Computed values

a Pourbaix diagram (r2SCAN, with tabulated energies of ions and oxides) predicts that Au6 Ba1 Mg12 (R-3m) (pH: 1) has a Pourbaix decomposition energy at pH 1 and 0.7 V of 3.91 eV atom⁻¹, an atomic fraction lost to dissolution or gas evolution at pH 1 and 0.7 V (excluding O and H) of 68 % and a V(O-containing solid products)/V(parent) at pH 1, E = 0.7 V of 0.0.